First-principles data

compound & space group & case & functional & remark & volume per atom [Å3/atom] & experimental value \\
\hline
ordered In0.5Ga0.5Sb & P-4m2 & (4,4) superlattice & PET-OMAD-S+D3(BJ) (machine-learned potential) & - & 30.3 & - \\
CaLa & P-3m1 & - & PET-OMAD-S (machine-learned potential) & - & 37.5 & - \\
L12 Ni3Sn & Pm-3m & +1.6% uniaxial strain along [001] & r²SCAN+SOC & - & 12.6 & unstrained Ni3Sn (Pm-3m): volume = 13.03 Å³/atom (diffraction) \\
Ca3Sn & Pm-3m & - & HISS & - & 31.8 & - \\
GeO4Zr & Cmmm & under an applied pressure of 4 GPa & rigid-ion Morse (force field) & - & 10.9 & GeO4Zr (I41/a) at ambient pressure: volume = 10.41 Å³/atom (diffraction) \\
AgTeTl & Pnma & - & HSE06 hybrid DFT & - & 28.7 & volume = 27.44 Å³/atom (diffraction) \\
Al3AsIn2Sb4 & R3m & - & DFT (PBEsol) & - & 29.9 & - \\
Li2SSc2Te3 & C2 & - & MACE-MPA-0 (machine-learned potential) & - & 31.3 & - \\
Bi2In2Se5 & P-3m1 & - & rVV10 & - & 28.4 & - \\
YPd & Cmcm & - & r²SCAN+SOC & - & 22.3 & - \\
WPtRu & P4/nmm & - & DFT (PBEsol) & - & 14.7 & - \\
MoN4TiZr2 & P3m1 & - & HSEsol & doubtful & 10.8 & - \\
zinc-blende CdTe & F-43m & ε_biax = -1% in the (110) plane & PET-OMAD-S+D3(BJ) (machine-learned potential) & - & 32.6 & unstrained CdTe (F-43m): volume = 34.01 Å³/atom (diffraction) \\
AlC2F4Lu3 & Cm & - & r2SCAN meta-GGA & doubtful: two programs disagree under PBEsol & 13.3 & - \\
BaGa2LaZn2 & P-3m1 & - & HSE03 & - & 26.2 & - \\
ordered Cd0.25Hg0.75Se & R3m & under an applied pressure of 0.5 GPa & GAM & - & 32.0 & - \\